Simulation summary

| formula | space group | experimental value | theory | result |
|---|---|---|---|---|
| Li3AgF5 | R-3c, #167 | - | r2SCAN | largest atomic magnetic moment 0.44 μB; net magnetization 0.00 T; E(lowest non-FM order) − E(FM) -31.3 meV per magnetic atom |
| Ca7Y2O10 | P-1, #2 | - | r2SCAN | average volume per atom 14.5 A^3/atom |
| Sr4Co3O9 | Imm2, #44 | - | r2SCAN+U | calculated band-gap energy 0.95 eV |
| Na2Tl2Pb | P4_12_12, #92 | - | r2SCAN | ΔE_f -0.13 eV per atom |
| Na7Gd3O6(O2)2 | P-3m1, #164 | - | r2SCAN | calculated minimum direct band gap 2.71 eV |
| BaAl(BO3)F2 | P-62c | - | r2SCAN | ΔE_f -3.45 eV per atom |
| LaMn2Al2B | P4/mmm, #123 | - | PBE | magnetic moment 0.00 μB per atom |
| Y4IrGe3 | Pmm2, #25 | - | r2SCAN | ρ_calc 7.04 g/cm³; decomposition energy ΔE_d (compound minus competing phases) 62 meV/atom; E_coh 5.35 eV per atom; total DOS at the Fermi energy 0.62 per eV per atom |
| ThCr2Si2-type BaRh2As2 | I4/mmm, #139 | - | anisotropic Eliashberg theory in PBEsol | superconducting transition temperature from anisotropic Eliashberg theory 1.0 K |
| LiNbN2 | R-3m | - | r2SCAN+rVV10 | average volume per atom 10.3 A^3/atom |
| TlSr2NiO5 | Ima2, #46 | - | r2SCAN+U | magnetic moment 0.00 μB per atom |
| NaAlC | Pnma, #62 | - | HSE06 | magnetic moment 0.00 μB per atom |
| LiAsSe2 | Pnma, #62 | - | r2SCAN | ρ_calc 4.19 g/cm³; decomposition energy ΔE_d (compound minus competing phases) 51 meV/atom; E_coh 2.96 eV per atom |
| LiU(BO3)2 | R-3, #148 | - | r2SCAN | calculated band-gap energy 1.46 eV |
| LaPtIn | P-62m | - | r2SCAN | ΔE_f -1.10 eV per atom |
| KOH·4H2O | P2_1/c, #14 | volume 9.34 Å³/atom (diffraction) | r2SCAN+rVV10 | average volume per atom 8.7 A^3/atom |